Calculated properties

| Crystal | Symmetry | Functional | Volume [Å³/atom] | experimental value |
|---|---|---|---|---|
| Sn<sub>4</sub>RuMn | I422 | r2SCAN meta-GGA | 20 | - |
| CaLaMgTaO6 | Pc | r2SCAN+rVV10 | 12 | - |
| Ru<sub>3</sub>YB<sub>2</sub> | P6/mmm | r2SCAN+rVV10 | 13 | volume = 13.13 Å³/atom (diffraction) |
| Ca35WN12Te18 | P1 | r2SCANh | 25 | - |
| α-cadmium diphosphide | - | r2SCAN+rVV10 | 23 | volume = 23.07 Å³/atom (diffraction) |
| SrCuF4 | I4/mcm | r2SCAN+U | 14 | volume = 14.16 Å³/atom (diffraction) |
| ordered In<sub>0.125</sub>Al<sub>0.875</sub>N | Cm | HSE06 hybrid DFT | 11 | - |
| ZrCu | P21/m | r2SCAN meta-GGA | 17 | - |